Computed values

B1 LaSe; LDA; volume 26.7 Å³/atom [measured: volume = 27.82 Å³/atom (diffraction)]
monoclinic MnFePt2Ni4 (C2/m), +1.5% uniaxial strain parallel to [001]; RPBE; magnetic moment 1.23 μB/atom
TaMoSe4 (P-3m1), +1.5% biaxial strain in the (0001) plane, other dimensions held; PBE+D3(BJ) (remark: doubtful); density of states within about 0.4 eV of the Fermi level 0.351 states/eV per atom
rhombohedral BaTiO3; PBEsol; theoretical smallest direct gap 2.676 eV [measured: BaTiO3 (P4mm): smallest direct gap = 3.05 eV (298 K, optical absorption)]
rhombohedral AgGaSeTe (R3m); PET-OMat-S (machine-learned potential) (remark: doubtful: it includes the strain energy of another functional's geometry); formation energy -0.04 eV/atom
cubic NdB6 (Pm-3m); MACE-MPA-0 (machine-learned potential); volume 10.3 Å³/atom [measured: volume = 10.05 Å³/atom (diffraction)]
tetragonal Rb2ScAgBr6 (P4/mmm), P4/mmm configuration, 33% heteroatomic pairs; PBE; volume 34.7 Å³/atom
orthorhombic W3Mo4 (Fmmm); EAM (force field); volume 15.7 Å³/atom